Computed values

Compound	Symmetry	Case	measured	Functional	Remark	Cell volume per atom [Å^3/atom]
TiWO5	Amm2	+1.5% biaxial strain in the (100) plane	-	MACE-MPA-0 (machine-learned potential)	-	13.9
BaCrSb₂	I4/mmm	at 2 GPa	-	CHGNet 0.3.0 (machine-learned potential)	-	28.8
BaCo₂AsPO₈	R3	-3% biaxial strain in the (0001) plane	-	PET-OMat-S (machine-learned potential)	-	12.8
ordered Ga₀.₅Al₀.₅N	P3m1	P3m1 order with 25% unlike pairs	-	SevenNet-0+D3(BJ) (machine-learned potential)	-	10.9
Zr₂CoNiIn	Cmmm	-1.5% biaxial strain in the (001) plane	-	PBEsol	-	16.4
Al₃PAsSb	P3m1	-4.5% biaxial strain in the (0001) plane	-	PET-MAD-S 1.6 (machine-learned potential)	-	22.6
Zn2SSe	P-4m2	+2.4% biaxial strain in the (110) plane	-	PBE	-	22.2
B1 CrN	-	-	volume = 8.92 Å³/atom (diffraction)	PBE	not the ground state	8.9
Cd₆S₄SeTe	P3m1	-	-	Stillinger-Weber (force field)	-	26.7
HfTa₂CN₂	P3m1	-	-	optB88-vdW	-	11.1
Ti4Al2CN	P-3m1	-	-	PBE	-	13.6
TaNb₂N₃	Immm	-	-	PBEsol	-	10.5